Calculated properties

HfTiSnSiO8 (I-4m2), at 16 GPa; DFT (PBE); theoretical smallest direct gap 3.172 eV
ScBiAl2O6 (R3, #146), +1.6% strain applied along the [0001] axis; mBJ; theoretical smallest direct gap 4.107 eV
Mg2HfSiO6 (R3), on the lattice of Mg2TiSiO6; DFT (PBE); theoretical smallest direct gap 5.222 eV
tungsten diselenide, two-dimensional crystal; HSE06@PBE; theoretical smallest direct gap 2.020 eV
Sn2SSe, sheet; PBE0@PBE; theoretical smallest direct gap 1.939 eV
Ga3Al3P5As (P3m1, #156); rSCAN; theoretical smallest direct gap 1.819 eV
InAl2As3 (C222, #21), -1.6% strain applied along the [010] axis; HSE06@PBE; theoretical smallest direct gap 1.822 eV
rutile germanium dioxide; HSE06@PBE; theoretical smallest direct gap 2.955 eV; vs experimental value: band gap = 4.68 eV (rutile)
WMo3Se8 (P-6m2, #187), +1% strain applied along the [1-100] axis; DFT (LDA); theoretical smallest direct gap 1.328 eV
cubic perovskite lanthanum scandate; GW (G0W0@PBE); theoretical smallest direct gap 3.826 eV; vs experimental value: LaScO3 (Pnma): band gap = 6.0 eV (onset of optical conductivity)
V3GeTe5Se (Fmm2, #42); PBE0; theoretical smallest direct gap 1.488 eV
Sr2ZrSnO6 (Pmm2, #25); HSE06@PBE; theoretical smallest direct gap 4.762 eV
AlInGa6Sb8 (F-43m, #216); r2SCAN+D4; theoretical smallest direct gap 0.358 eV
TiSn4S8Se2 (P3m1, #156); hybrid DFT (HSE06); theoretical smallest direct gap 0.799 eV
Al5InWO12 (P1); DFT (PBEsol); theoretical smallest direct gap 2.965 eV
β-silicon nitride, initialized in the P63 phase; AM05; theoretical smallest direct gap 4.416 eV; vs experimental value: Si3N4 (cubic spinel, Fd-3m): band gap = 4.8 eV (powder, soft X-ray absorption and emission spectroscopy)